Simulation summary

rhombohedral Mo3W4 (space group R-3m), under biaxial strain of -1.2% in the (0001) plane by DFT (r2SCAN) → calculated VBM–CBM gap 0.0 eV
scheelite-type VLuO4 (space group I41/a), +1.6% [100] uniaxial strain by hybrid DFT (HSE06) → calculated VBM–CBM gap 4.1 eV; vs lab value: unstrained VLuO4 (I41/amd): band gap 3.87 eV (luminescence excitation spectra)
rhombohedral V2Sr3O8 (space group R-3m), under biaxial strain of +2% in the (10-10) plane by DD-PBE0 → calculated VBM–CBM gap 6.2 eV; vs lab value: unstrained V2Sr3O8 (rhombohedral, R-3m): optical gap 3.85 eV (fundamental absorption boundary, optical absorption)
orthorhombic Pt4ZrHfSc2La2 (space group C222), [100]–[001] shear strain: +6.75% by MGGAC → calculated VBM–CBM gap 0.0 eV
trigonal VCu3O4 (space group P-3m1), fixed Cu3PO4 cell by rev-vdW-DF2 → calculated VBM–CBM gap 0.8 eV; vs lab value: VCu3O4 (I-42m): optical gap 1.17 eV (roughly, at an unstated temperature, by diffuse reflectance, on a powder)
CdHg3Se2Te2 (space group Cmm2), on the lattice of MgHg3Se2Te2 by B1WC (remark: doubtful: the k-mesh, or the interpolation on it, may be too coarse) → calculated VBM–CBM gap 0.4 eV
baddeleyite-type TaNO, pressure: 20 GPa by hybrid DFT (HSE06) → calculated VBM–CBM gap 3.1 eV; vs lab value: TaNO (P21/c) at ambient pressure: band gap 2.5 eV (approximate value)
C11b PdTi2, [100]–[001] shear strain: +1.5% by DFT (PBEsol) → calculated VBM–CBM gap 0.0 eV
triclinic Ag2KRbCl6 (space group P-1), pressure: 8 GPa by revPBE0 → calculated VBM–CBM gap 0.6 eV
NaCl-type HgO, rock-salt (B1) input geometry by DFT (PBEsol) → calculated VBM–CBM gap 0.0 eV; vs lab value: HgO (Pnma): band gap 2.15 eV (300 K)
perovskite-type Mn4C (space group Pm-3m), +1.2% [001] uniaxial strain by PBEsol+DMFT → calculated VBM–CBM gap 0.0 eV
orthorhombic PdNbSi (space group Pnma), +2% strain along the [100] axis, no transverse cell relaxation by PBEsol+DMFT → calculated VBM–CBM gap 0.0 eV